Simulation summary

## MgZn3O4 (space group Pm)
SevenNet-l3i5 (machine-learned potential) results
mean atomic volume: 12.4 A^3/atom

## cubic boron arsenide (space group #216), -0.8% biaxial strain parallel to (001)
PET-OMat-S (machine-learned potential) results
mean atomic volume: 13.8 A^3/atom
lab value: unstrained BAs (F-43m): volume = 13.63 Å³/atom (diffraction)

## CaNi3Ge7 (space group R-3c)
PBE results
mean atomic volume: 16.3 A^3/atom

## Sn4SSeTe2 (space group C2/m)
LDA results
mean atomic volume: 27.2 A^3/atom

## trigonal tellurium, -0.75% biaxial strain parallel to (0001)
vdW-DF2 results
remark: doubtful: it relaxed to a cell whose proportions differ from the given one's by over 8%
mean atomic volume: 40.8 A^3/atom
lab value: unstrained Te (P3121): volume = 33.94 Å³/atom (diffraction)

## YH3O3 (space group P63)
PBE results
remark: doubtful
mean atomic volume: 8.8 A^3/atom
lab value: YH3O3 (P63/m): volume = 8.59 Å³/atom (diffraction)

## ordered SnS0.125Se0.875 (space group #6)
LDA results
mean atomic volume: 25.3 A^3/atom

## hexagonal pentaniobium trisilicide, pressure: 2 GPa
PBE results
mean atomic volume: 16.2 A^3/atom
lab value: Nb5Si3 (I4/mcm) at ambient pressure: volume = 16.03 Å³/atom (diffraction)

## Nb2NAsO (space group P2/m)
MACE-MPA-0 (machine-learned potential) results
remark: doubtful: it relaxed to a cell whose proportions differ from the given one's by over 8%
mean atomic volume: 19.1 A^3/atom

## LiNbO3-type InFeO3 (space group R3c), +1% biaxial strain in the (11-20) plane
PBEsol results
remark: not the ground state; doubtful
mean atomic volume: 10.8 A^3/atom
lab value: unstrained InFeO3 (P63/mmc): volume = 11.67 Å³/atom (296 K, diffraction)

## γ-GaSe (space group R3m), -1% biaxial strain in the (0001) plane
SevenNet-0+D3(BJ) (machine-learned potential) results
mean atomic volume: 24.4 A^3/atom
lab value: unstrained GaSe (P63/mmc): volume = 24.24 Å³/atom (diffraction)

## ordered ZrS1.75Se0.25 (space group #156)
PET-MAD-S 1.6+D3(BJ) (machine-learned potential) results
mean atomic volume: 23.1 A^3/atom

## Ga4PAs2Sb (space group #6)
PET-MAD-S 1.6 (machine-learned potential) results
mean atomic volume: 23.5 A^3/atom

## galena (lead sulphide) (space group #225)
PET-OMat-S (machine-learned potential) results
mean atomic volume: 27.0 A^3/atom
lab value: volume = 25.91 Å³/atom (150 K, diffraction)

## MnP-type nickel monosilicide, +3% biaxial strain parallel to (001)
PBEsol results
mean atomic volume: 12.1 A^3/atom
lab value: unstrained NiSi (Pnma): volume = 12.09 Å³/atom (diffraction)

## FeCo4Ni (space group P3m1), +0.5% biaxial strain in the (0001) plane
PBEsol results
mean atomic volume: 10.7 A^3/atom

## CoAg2Cu (space group #10)
PBEsol results
mean atomic volume: 14.0 A^3/atom

## BN (space group P-6m2), +3% biaxial strain in the (0001) plane
optB88-vdW results
mean atomic volume: 9.4 A^3/atom
lab value: unstrained BN (F-43m): volume = 5.91 Å³/atom (diffraction)

## TiIr3O8 (space group #12)
vdW-DF results
mean atomic volume: 11.2 A^3/atom

## Cu2PdSn (space group #11), -0.5% biaxial strain parallel to (001)
PBEsol results
mean atomic volume: 14.4 A^3/atom

## pyrite-type OsS2 (space group Pa-3)
BLYP results
mean atomic volume: 16.2 A^3/atom
lab value: volume = 14.79 Å³/atom (diffraction)

## Nb3N5 (space group Cmcm)
SevenNet-l3i5 (machine-learned potential) results
mean atomic volume: 13.3 A^3/atom

## Sn2Te3S (space group Cm), -3% biaxial strain in the (010) plane
rev-vdW-DF2 results
mean atomic volume: 28.7 A^3/atom

## WMoSTe3 (space group P3m1), -2.4% biaxial strain in the (0001) plane
rev-vdW-DF2 results
mean atomic volume: 22.4 A^3/atom

## CsCl-type cesium auride
PBE results
mean atomic volume: 41.8 A^3/atom
lab value: volume = 38.60 Å³/atom (293 K, diffraction)

## In2AlGaAs4 (space group #156)
PET-OMAD-S (machine-learned potential) results
mean atomic volume: 25.5 A^3/atom

## ordered HfS1.25Se0.75 (space group #8)
SevenNet-0 (machine-learned potential) results
mean atomic volume: 24.2 A^3/atom

## molybdenum (Mo)
spline MEAM (force field) results
mean atomic volume: 15.9 A^3/atom
lab value: volume = 15.57 Å³/atom (diffraction)

## SnZnTe2 (space group #166)
LDA results
mean atomic volume: 26.0 A^3/atom

## La2MoO6 (space group #162)
PBEsol results
mean atomic volume: 14.4 A^3/atom
lab value: La2MoO6 (I-42m): volume = 14.85 Å³/atom (diffraction)

## BeHgZn2Te4 (space group #6), +3% biaxial strain parallel to (001)
PBEsol results
mean atomic volume: 28.9 A^3/atom

## HfSi4C5 (space group P3m1)
PBE results
mean atomic volume: 11.6 A^3/atom